* Ga4SeS3 (C2/m, #12): rVV10 (remark: without LO-TO splitting) highest phonon wavenumber at q = 0 (without LO–TO splitting) 342 cm-1
* SrZnGa2Sn (Imm2): GGA-PBEsol (remark: without LO-TO splitting) highest phonon wavenumber at q = 0 (without LO–TO splitting) 229 cm-1
* Rh3BSn (I4/mcm, #140): GGA-PBEsol (remark: without LO-TO splitting) highest phonon wavenumber at q = 0 (without LO–TO splitting) 659 cm-1
* In3Ga2As5 (C2): GGA-PBEsol (remark: without LO-TO splitting) highest phonon wavenumber at q = 0 (without LO–TO splitting) 249 cm-1 [experimental value: In0.6Ga0.4As (alloy, F-43m): highest zone-centre phonon 255 cm⁻¹ (far-infrared reflectivity)]
* Ge3Si2C (P3m1, #156): PET-OMAD-S (machine-learned potential) (remark: without LO-TO splitting) highest phonon wavenumber at q = 0 (without LO–TO splitting) 626 cm-1
* Sc5RhAg4 (P4/mmm): MACE-MPA-0 (machine-learned potential) (remark: without LO-TO splitting) highest phonon wavenumber at q = 0 (without LO–TO splitting) 198 cm-1
* HfSnGe2O8 (Imm2): MACE-MPA-0 (machine-learned potential) (remark: without LO-TO splitting) highest phonon wavenumber at q = 0 (without LO–TO splitting) 795 cm-1
* MoPd2Au2 (P-3m1): EAM (force field) (remark: without LO-TO splitting) highest phonon wavenumber at q = 0 (without LO–TO splitting) 191 cm-1
* Zr4TaN4 (I4/m, #87): GGA-PBEsol (remark: without LO-TO splitting) highest phonon wavenumber at q = 0 (without LO–TO splitting) 583 cm-1
* LaAlGe2 (Cmcm): PET-OMAD-S (machine-learned potential) (remark: without LO-TO splitting) highest phonon wavenumber at q = 0 (without LO–TO splitting) 322 cm-1
* MgSiPAs (Cc, #9): GGA-PBEsol (remark: without LO-TO splitting) highest phonon wavenumber at q = 0 (without LO–TO splitting) 471 cm-1
* Ta2Co3Au2 (R-3m): EAM (force field) (remark: without LO-TO splitting) highest phonon wavenumber at q = 0 (without LO–TO splitting) 230 cm-1
* IrPt3Ni3 (R-3): PET-OMat-S (machine-learned potential) (remark: without LO-TO splitting) highest phonon wavenumber at q = 0 (without LO–TO splitting) 237 cm-1
* MoInO4 (P2_1/c, #14): PET-OMat-S (machine-learned potential) (remark: without LO-TO splitting) highest phonon wavenumber at q = 0 (without LO–TO splitting) 759 cm-1
* Ti2FeCoSb2 (R3m, #160): r²SCAN (remark: doubtful; without LO-TO splitting) highest phonon wavenumber at q = 0 (without LO–TO splitting) 270 cm-1
* RbTl2F7 (Cmmm, #65): PET-MAD-S 1.6 (machine-learned potential) (remark: without LO-TO splitting) highest phonon wavenumber at q = 0 (without LO–TO splitting) 489 cm-1
* TiSiSb (P4/nmm): PET-OMAD-S (machine-learned potential) (remark: without LO-TO splitting) highest phonon wavenumber at q = 0 (without LO–TO splitting) 331 cm-1
* NbAu2Ag (R3m, #160): MACE-MPA-0 (machine-learned potential) (remark: without LO-TO splitting) highest phonon wavenumber at q = 0 (without LO–TO splitting) 178 cm-1
* Ti4CrGe3 (I4/mcm, #140): PET-OMat-S (machine-learned potential) (remark: without LO-TO splitting) highest phonon wavenumber at q = 0 (without LO–TO splitting) 339 cm-1
* CdSn4Te5 (I4, #79): GGA-PBEsol (remark: without LO-TO splitting) highest phonon wavenumber at q = 0 (without LO–TO splitting) 110 cm-1
* Ti4Nb4Rh (I4/mmm, #139): GGA-PBEsol (remark: without LO-TO splitting) highest phonon wavenumber at q = 0 (without LO–TO splitting) 256 cm-1
* Li2BaSiTe4 (I-42m, #121): PET-MAD-S 1.6 (machine-learned potential) (remark: without LO-TO splitting) highest phonon wavenumber at q = 0 (without LO–TO splitting) 360 cm-1
* LaAu2In2 (I4/mmm, #139): MACE-MPA-0 (machine-learned potential) (remark: without LO-TO splitting) highest phonon wavenumber at q = 0 (without LO–TO splitting) 140 cm-1
* Nb7Ir6 (R-3m, #166): PET-OMAD-S (machine-learned potential) (remark: without LO-TO splitting) highest phonon wavenumber at q = 0 (without LO–TO splitting) 287 cm-1